{"compound": "Cs4CoSe2I2", "space_group": "Immm", "method": "r2SCAN+rVV10", "largest atom-resolved magnetic moment [μ_B]": 2.16, "magnetization [T]": 0.00, "magnetic energy difference ΔE = E_other − EFM (lowest-energy other order) [meV per magnetic atom]": -121}
{"compound": "CoMn2TaO6", "space_group": "#1", "method": "r2SCAN meta-GGA", "largest atom-resolved magnetic moment [μ_B]": 3.94, "magnetization [T]": 0.64, "magnetic energy difference ΔE = E_other − EFM (lowest-energy other order) [meV per magnetic atom]": -65}
{"compound": "UON", "space_group": "#131", "method": "r2SCAN meta-GGA", "largest atom-resolved magnetic moment [μ_B]": 0.98, "magnetization [T]": 0.31, "magnetic energy difference ΔE = E_other − EFM (lowest-energy other order) [meV per magnetic atom]": 6}
{"compound": "Co2NiSi", "space_group": "F-43m", "method": "r2SCAN meta-GGA", "largest atom-resolved magnetic moment [μ_B]": 1.66, "magnetization [T]": 0.96, "abs((N_↑ − N_↓)/(N_↑ + N_↓)) at EF [%]": 25}
{"compound": "Pb2FeWO6", "space_group": "R-3", "method": "r2SCAN+rVV10", "largest atom-resolved magnetic moment [μ_B]": 3.62, "magnetization [T]": 0.37, "abs((N_↑ − N_↓)/(N_↑ + N_↓)) at EF [%]": 100, "magnetic energy difference ΔE = E_other − EFM (lowest-energy other order) [meV per magnetic atom]": 19}
{"compound": "Mn5Fe2O8", "space_group": "#119", "method": "r2SCAN+U", "largest atom-resolved magnetic moment [μ_B]": 4.01, "magnetization [T]": 0.29, "magnetic energy difference ΔE = E_other − EFM (lowest-energy other order) [meV per magnetic atom]": -248.2}
{"compound": "Mn6Ir2N", "space_group": "#123", "method": "r2SCAN meta-GGA", "remark": "the magnetic order is undecided", "largest atom-resolved magnetic moment [μ_B]": 3.69, "magnetization [T]": 0.00, "abs((N_↑ − N_↓)/(N_↑ + N_↓)) at EF [%]": 0.0, "magnetic energy difference ΔE = E_other − EFM (lowest-energy other order) [meV per magnetic atom]": -317.7}
{"compound": "Li2UPt2", "space_group": "#139", "method": "r2SCAN meta-GGA", "largest atom-resolved magnetic moment [μ_B]": 2.18, "magnetization [T]": 0.00, "abs((N_↑ − N_↓)/(N_↑ + N_↓)) at EF [%]": 0.0, "magnetic energy difference ΔE = E_other − EFM (lowest-energy other order) [meV per magnetic atom]": -47}
{"compound": "TaFe2Co", "space_group": "#216", "method": "r2SCAN meta-GGA", "largest atom-resolved magnetic moment [μ_B]": 3.08, "magnetization [T]": 1.33, "abs((N_↑ − N_↓)/(N_↑ + N_↓)) at EF [%]": 53, "magnetic energy difference ΔE = E_other − EFM (lowest-energy other order) [meV per magnetic atom]": 139}
{"compound": "Ru2MnGe", "space_group": "Cmcm", "experiment": "Ru2MnGe (Fm-3m): ordered moment 3.8 μB (for Mn, neutron diffraction)", "method": "r2SCAN meta-GGA", "largest atom-resolved magnetic moment [μ_B]": 3.47, "magnetization [T]": 0.00, "abs((N_↑ − N_↓)/(N_↑ + N_↓)) at EF [%]": 0.0, "magnetic energy difference ΔE = E_other − EFM (lowest-energy other order) [meV per magnetic atom]": -17}
{"compound": "LuMn4Al8", "space_group": "#139", "method": "r2SCAN meta-GGA", "largest atom-resolved magnetic moment [μ_B]": 2.67, "magnetization [T]": 0.00, "abs((N_↑ − N_↓)/(N_↑ + N_↓)) at EF [%]": 0.0, "magnetic energy difference ΔE = E_other − EFM (lowest-energy other order) [meV per magnetic atom]": -31}
{"compound": "RbFe2Cl2F5", "space_group": "Cmcm", "method": "r2SCAN+rVV10", "largest atom-resolved magnetic moment [μ_B]": 3.89, "magnetization [T]": 0.00, "magnetic energy difference ΔE = E_other − EFM (lowest-energy other order) [meV per magnetic atom]": -115.6}
{"compound": "Ba2FeOsO6", "space_group": "P-3m1", "method": "r2SCAN meta-GGA", "largest atom-resolved magnetic moment [μ_B]": 3.84, "magnetization [T]": 0.17}
{"compound": "MnSnO4", "space_group": "#13", "method": "r2SCAN meta-GGA", "largest atom-resolved magnetic moment [μ_B]": 2.46, "magnetization [T]": 0.00, "magnetic energy difference ΔE = E_other − EFM (lowest-energy other order) [meV per magnetic atom]": -3}
{"compound": "NaVF3", "space_group": "#70", "method": "r2SCAN+rVV10", "largest atom-resolved magnetic moment [μ_B]": 2.24, "magnetization [T]": 0.00, "magnetic energy difference ΔE = E_other − EFM (lowest-energy other order) [meV per magnetic atom]": -44.7}
{"compound": "BiMnF8", "space_group": "C2", "method": "r2SCAN+U+rVV10", "largest atom-resolved magnetic moment [μ_B]": 3.13, "magnetization [T]": 0.00, "magnetic energy difference ΔE = E_other − EFM (lowest-energy other order) [meV per magnetic atom]": -8}
{"compound": "ScTi6Cl14", "space_group": "P1", "method": "r2SCAN+U+rVV10", "largest atom-resolved magnetic moment [μ_B]": 1.71, "magnetization [T]": 0.00, "magnetic energy difference ΔE = E_other − EFM (lowest-energy other order) [meV per magnetic atom]": -33}
{"compound": "AgCr2Se3Cl", "space_group": "#46", "method": "r2SCAN meta-GGA", "largest atom-resolved magnetic moment [μ_B]": 3.01, "magnetization [T]": 0.46, "magnetic energy difference ΔE = E_other − EFM (lowest-energy other order) [meV per magnetic atom]": 36}
{"compound": "LiFeAlF6", "space_group": "#5", "method": "r2SCAN+U", "remark": "the magnetic order is undecided", "largest atom-resolved magnetic moment [μ_B]": 3.53, "magnetization [T]": 0.00, "magnetic energy difference ΔE = E_other − EFM (lowest-energy other order) [meV per magnetic atom]": 0.0}
{"compound": "Cr2ZrWO8", "space_group": "#3", "method": "r2SCAN meta-GGA", "largest atom-resolved magnetic moment [μ_B]": 2.36, "magnetization [T]": 0.00, "magnetic energy difference ΔE = E_other − EFM (lowest-energy other order) [meV per magnetic atom]": -3}
{"compound": "EuB2OF6", "space_group": "#2", "method": "r2SCAN+rVV10", "remark": "the magnetic order is undecided", "largest atom-resolved magnetic moment [μ_B]": 6.83, "magnetization [T]": 0.74, "magnetic energy difference ΔE = E_other − EFM (lowest-energy other order) [meV per magnetic atom]": 0.0}
{"compound": "potassium chromite", "space_group": "#63", "method": "r2SCAN+rVV10", "largest atom-resolved magnetic moment [μ_B]": 2.17, "magnetization [T]": 0.00, "magnetic energy difference ΔE = E_other − EFM (lowest-energy other order) [meV per magnetic atom]": -51.2}
{"compound": "monoclinic bismuth chromite", "experiment": "ordered moment 2.55 μB (monoclinic distorted perovskite, powder, for Cr, neutron diffraction), saturation moment per atom 0.01 μB (in a saturating field, approximate weak net moment of antiferromagnet, below 120 K)", "method": "r2SCAN meta-GGA", "largest atom-resolved magnetic moment [μ_B]": 2.39, "magnetization [T]": 0.00, "magnetic energy difference ΔE = E_other − EFM (lowest-energy other order) [meV per magnetic atom]": -32}
{"compound": "SrPuF6", "space_group": "#225", "method": "r2SCAN meta-GGA", "remark": "the magnetic order is undecided", "largest atom-resolved magnetic moment [μ_B]": 3.56, "magnetization [T]": 0.25, "magnetic energy difference ΔE = E_other − EFM (lowest-energy other order) [meV per magnetic atom]": 0.0}
{"compound": "manganous chloride", "space_group": "#136", "method": "r2SCAN+U", "largest atom-resolved magnetic moment [μ_B]": 4.49, "magnetization [T]": 0.00, "magnetic energy difference ΔE = E_other − EFM (lowest-energy other order) [meV per magnetic atom]": -29}
{"compound": "K2AgZnF6", "space_group": "#87", "method": "r2SCAN+rVV10", "largest atom-resolved magnetic moment [μ_B]": 0.54, "magnetization [T]": 0.00, "magnetic energy difference ΔE = E_other − EFM (lowest-energy other order) [meV per magnetic atom]": -5}
{"compound": "EuRhAlH", "space_group": "#129", "method": "r2SCAN meta-GGA", "largest atom-resolved magnetic moment [μ_B]": 6.52, "magnetization [T]": 1.21, "abs((N_↑ − N_↓)/(N_↑ + N_↓)) at EF [%]": 60, "magnetic energy difference ΔE = E_other − EFM (lowest-energy other order) [meV per magnetic atom]": 4}
{"compound": "KCr2SbO6", "space_group": "#182", "method": "r2SCAN meta-GGA", "largest atom-resolved magnetic moment [μ_B]": 2.43, "magnetization [T]": 0.00, "magnetic energy difference ΔE = E_other − EFM (lowest-energy other order) [meV per magnetic atom]": -1}
{"compound": "CoBr2·2H2O", "space_group": "C2/m", "method": "r2SCAN+rVV10", "largest atom-resolved magnetic moment [μ_B]": 2.48, "magnetization [T]": 0.00, "magnetic energy difference ΔE = E_other − EFM (lowest-energy other order) [meV per magnetic atom]": -4}
{"compound": "LuCu3Mn4O12", "space_group": "#204", "method": "r2SCAN meta-GGA", "largest atom-resolved magnetic moment [μ_B]": 2.70, "magnetization [T]": 0.62, "abs((N_↑ − N_↓)/(N_↑ + N_↓)) at EF [%]": 100, "magnetic energy difference ΔE = E_other − EFM (lowest-energy other order) [meV per magnetic atom]": 34}
{"compound": "Li3Mn4AgBi4", "space_group": "P-4m2", "method": "r2SCAN+rVV10", "largest atom-resolved magnetic moment [μ_B]": 4.20, "magnetization [T]": 0.00, "magnetic energy difference ΔE = E_other − EFM (lowest-energy other order) [meV per magnetic atom]": -259.3}
{"compound": "KRu(SO4)2", "space_group": "#148", "method": "r2SCAN meta-GGA", "remark": "the magnetic order is undecided", "largest atom-resolved magnetic moment [μ_B]": 0.64, "magnetization [T]": 0.00, "magnetic energy difference ΔE = E_other − EFM (lowest-energy other order) [meV per magnetic atom]": 0.0}